At the HSE06+D3 level, Ti2Br5I (space group Amm2) shows a calculated minimum direct band gap of 1.644 eV.
As measured, unstrained PtCo (P4/mmm) has a net moment of 1.2 μB/atom. At the PBEsol level, fct PtCo (+1% strain along the [001] axis, no transverse cell relaxation) shows a net magnetic moment μ of 1.1 μ_B/atom.
According to HISS, cubic double perovskite ZnUBa2O6 (+4.5% (001) biaxial strain, out-of-plane dimension fixed) has a calculated minimum direct band gap of 4.479 eV.
According to r²SCAN, ordered In0.5Al3.5NP3 (space group Pmm2) (-2.4% axial strain in the [010] direction) has a strain energy per atom of 5.380 meV per atom and a uniaxial stress (tension positive) of -3.986 GPa.
At the SevenNet-l3i5 (machine-learned potential) level, Sc4PbBaO8 (space group Pm) (remark: without LO-TO splitting) shows a maximum zone-center phonon frequency (no LO-TO splitting) of 694 cm^-1.
At the MACE-MPA-0 (machine-learned potential) level, AlFe7 (space group I4/mmm) shows a mean atomic volume of 12 Å^3/atom.
According to MS-PBEl, SnNi2Cr (space group Pm-3m) (remark: not the ground state) has an average DOS within approximately ±0.4 eV of the Fermi level of 0.579 states/eV per atom, a spin polarization P close to the Fermi level of 28.97 % and a largest local magnetic moment (spin contribution) of 2.666 μ_B.
According to r²SCAN, ordered YSn0.75Si1.25 (space group C2) has a mean atomic volume of 23 Å^3/atom.
Experimentally, TaYSr2O6 (P21/c) has a band gap of 4.7 eV (powder, diffuse reflectance). According to r²SCAN, double perovskite TaYSr2O6 has a calculated band gap of 4.4 eV.
According to r²SCAN, ordered Cd0.5Zn0.5Se0.25Te0.75 (space group Fmm2) (C2 ordering) has a relative energy vs. Fmm2 ordering of -0.028 meV per atom.
According to M08-HX, LaBaNaBr6 (space group P3) (-0.5% (0001) biaxial strain) has a calculated band gap of 7.2 eV.
At the HSE06 level, IrGe4 (space group P3121) (+2% strain along the [11-20] axis, no transverse cell relaxation) shows an average DOS within approximately ±0.4 eV of the Fermi level of 0.155 states/eV per atom, a strain energy per atom of 4.359 meV per atom and a uniaxial stress (tension positive) of 3.981 GPa.
According to PBEsol, FeNi4Zn2Sn (space group P4/mmm) (on the lattice of FeIr4Zn2Sn) has a net magnetic moment μ of 0.5 μ_B/atom.
At the PBEsol level, HgLaSbS (space group R-3m) (-1.2% (0001) biaxial strain) shows a mean atomic volume of 27 Å^3/atom.
At the M06-2X level, BiInRb2Cl6 (space group Fm-3m) shows a calculated band gap of 3.8 eV.
At the PBEsol level, Ga4Ni4Ru3FeMn4 (space group P-43m) (+1.5% strain along the [111] axis, no transverse cell relaxation) shows an average DOS within approximately ±0.4 eV of the Fermi level of 0.698 states/eV per atom, a spin polarization P close to the Fermi level of 50.05 %, a largest local magnetic moment (spin contribution) of 3.039 μ_B, a strain energy per atom of 3.102 meV per atom and a uniaxial stress (tension positive) of 5.332 GPa.
At the PBEsol+DMFT level, Co4FeCr3 (space group I4/mmm) (+3% (001) biaxial strain) shows a calculated band gap of 0.0 eV.
According to DSH, MgSbTe2Br (space group C2/m) (lattice fixed to that of MgSbTe2I) has a calculated minimum direct band gap of 1.947 eV.
At the r²SCAN level, PtRaCl6 (space group R-3m) shows a mean atomic volume of 27 Å^3/atom.
At the HSE06+D3 level, Zr2SnS6 (space group P-3m1) (-3.6% biaxial strain in the (0001) plane) shows a calculated band gap of 1.3 eV.
At the r²SCAN level, CrFeH (space group Pmma) (+1.5% biaxial strain in the (100) plane) shows a longest Cr bond length in the first coordination shell of 1.872 Å and a lattice strain Δd/d0 of the (100) planes of -0.879 %.
According to r²SCAN, CoNiF5 (space group C2/c) has a largest local magnetic moment (spin contribution) of 3.160 μ_B.
According to HSE06, Bi8Te3 (space group R-3m) (remark: doubtful: it includes the strain energy of another functional's geometry) has a formation energy from the elements of -0.1 eV atom⁻¹.
According to PBEsol, AuAg2Te2 (space group C2/m) has a calculated band gap of 0.0 eV.